Computed values

[r2SCAN+rVV10] ScSbSeTe2 (Cm, #8): calculated smallest direct gap = 0.320 eV
[rSCAN] Nb3WO8 (Cmmm, #65), pressurized to 12 GPa: density of states within about 0.4 eV of the Fermi level = 0.402 states/eV per atom
[PBE] half-Heusler MnPtSn, +2% equibiaxial strain in (111): net moment = 1.20 μB/atom; vs measured: unstrained MnPtSn (F-43m): net moment = 1.14 μB/atom
[GW (G0W0@PBE)] ZrPCl (P-4m2, #115), pressurized to 1 GPa: calculated band gap = 1.01 eV
[PBE] Ti2PtPdSi2 (Pmn2_1, #31), -1.2% axial strain in the [001] direction: volume = 14.9 Å³/atom
[PBE] Li3LaPSb (P3m1, #156): elastic Debye temperature = 336.7 K
[BLYP] Sr2Ti2Sb2OF2 (I4/mmm, #139): volume = 21.0 Å³/atom
[PBEsol] ordered CdS0.2Te0.8 (R3m, #160) (remark: doubtful: the gap is so narrow that the bands may be inverted): mean electron mass = 0.05 m_e